Simulation summary

With LDA, we obtain for osbornite (TiN) a cell volume per atom of 9.1 A^3/atom. In experiments on it, the volume is 9.49 Å³/atom (diffraction).
With WC, we obtain for Pb2BiNbO6 (P4/mmm) a cell volume per atom of 15.3 A^3/atom.